Calculated properties

Within DFT (PBEsol), the (11-20) surface of Bi₄Te₂Se (space group R-3m) (t_film = 4.4 Å) is found to have a mean distance to the closest neighbouring atom of 2.893 Å, a distance between the top and bottom atomic planes of the slab of 2.279 Å and a shortest interatomic distance of 2.858 Å. Within DFT (PBE), a neutral Ta vacancy in TaW (space group Cmmm) (32-atom cell) is found to have a N(E) within ~0.4 eV of E_F of 0.744 states/eV per atom. Within DFT (PBEsol), LuCu₅ (space group I-4m2) (ε_biaxial = -2%, strain plane (001)) is found to have a unit-cell edge length a of 4.776 Å and a c of 6.994 Å. Within DFT (PBEsol), alpha-LiGaO₂ is found to have a static relative permittivity of 16.0. When LiGaO2 (Pna21) is measured, the static permittivity is 8.5 (for longitudinal-wave transducer element). An arsenic substitutional on tellurium (next to 1 Cd and 3 Hg) in Cd₂HgSTe₂ (space group P3m1) (1 out of 8) was studied in DFT (r2SCAN) (remark: doubtful: the moment doesn't fit the electron count, so bands are partly filled on this k-mesh), where its calculated highest occupied to lowest unoccupied eigenvalue gap equals 0.000 eV. Within PBEsol+D3, a zinc substitutional on aluminum (site 1 of 5) in GaAl₅Sb₆ (space group P3m1) (1 out of 15) (remark: doubtful: it includes the strain energy of another functional's geometry) is found to have a substitutional energy of 0.90 eV. The (10-10) surface of 1T-NiTe₂ (t_film = 16.6 Å) was studied in DFT-LDA, where its work function Φ equals 5.00 eV. As measured, NiTe2 (P-3m1) has a work function of 4.5 eV (single crystal, (0001) face, 300 K, low-energy cutoff in two-photon photoemission). The (100) surface of Sr₂MgWO₆ (space group I4/m) (t_film = 11.0 Å) was studied in DFT (r2SCAN), where its electron affinity χ equals 3.41 eV. Within DFT (r2SCAN), a neutral tantalum vacancy (4-fold site) in Ta₅Si₃ (space group Fmmm) (periodic cell with 32 atoms) is found to have an average outward movement of the atoms coordinating the defect site of -0.195 Å and a maximum host-atom displacement of 0.197 Å. The (111) surface of FeCo₃ (space group Pm-3m) (t_film = 4.0 Å) was studied in DFT-LDA, where its total magnetic moment per atom equals 1.95 μB/atom. Within PBE+D3(BJ), a 2D sheet of YBiTe₃ (space group R3m) (number of layers: 2) (remark: doubtful) is found to have an IP of 6.01 eV. The (11-20) surface of YAuGe (space group P63mc) (6.7 Å film) was studied in DFT (PBE), where its E_surf equals 1.23 J m⁻². The (11-20) surface of TiNbRu4Al2 (space group R-3m) (8.6 Å film) was studied in DFT (r2SCAN), where its N(E) within ~0.2 eV of E_F equals 0.510 states/eV per atom. Within DFT (PBEsol), MgHgSeTe (space group R3m) is found to have an E_form of -0.60 eV atom⁻¹. TaNbTiVSe₈ (space group P-1) was studied in DFT (r2SCAN) (remark: doubtful: it includes the strain energy of another functional's geometry), where its enthalpy of mixing ΔH_mix from the C2/m end members Nb₂TiVSe₈ and Ta₂TiVSe₈ equals -0.089 meV atom⁻¹. The (100) surface of Ga₅PAs₂Sb₂ (space group Imm2) (t_film = 6.3 Å) was studied in DFT (PBE), where its IP equals 4.92 eV. Within DFT (PBEsol), a sodium substitutional on titanium in Ti₂ZrN₃ (space group I4/mmm) (1 out of 10) is found to have a unit-cell edge length a of 3.087 Å, a c of 13.07 Å, an average of the 6 shortest interatomic distances from the doping site of 2.272 Å and a lattice volume change on a per-atom basis of 0.897 %. A sheet of WMoS2Te2 (space group Pm) (1 layer) was studied in PBE+D3(BJ), where its mean distance to the closest neighbouring atom equals 2.531 Å, its thickness excluding van der Waals radii equals 3.470 Å, its unit-cell edge length a equals 3.191 Å and its cell parameter along the b axis equals 6.229 Å. Within HSE06@PBE, the (0001) surface of hexagonal diamond Si (12.7 Å thick hydrogen-passivated film) is found to have an electron affinity χ of 3.54 eV. Within optB88-vdW, Cl substituting for Se in beta-InSe (space group P63/mmc) (1 in 16) (remark: doubtful: it includes the strain energy of another functional's geometry) is found to have a substitutional energy of 0.04 eV. Within DFT (PBEsol), the (100) surface of HfSiS (space group P4/nmm) (t_film = 8.8 Å) is found to have a work function Φ of 4.61 eV. A neutral Se-on-Pb antisite (next to 2 S and 4 Se) in Pb2SSe (space group P4/mmm) (32-atom cell) was studied in revPBE (remark: doubtful: the moment doesn't fit the electron count, so bands are partly filled on this k-mesh), where its calculated highest occupied to lowest unoccupied eigenvalue gap equals 0.000 eV. Sc₂FeCoO₆ (space group R3) was studied in DFT (r2SCAN), where its total magnetic moment per atom equals 0.90 μB/atom. The (100) surface of CaFe2P2 (space group I4/mmm) (5.7 Å film) was studied in DFT-LDA (remark: doubtful: it includes the strain energy of another functional's geometry), where its E_surf equals 2.39 J m⁻².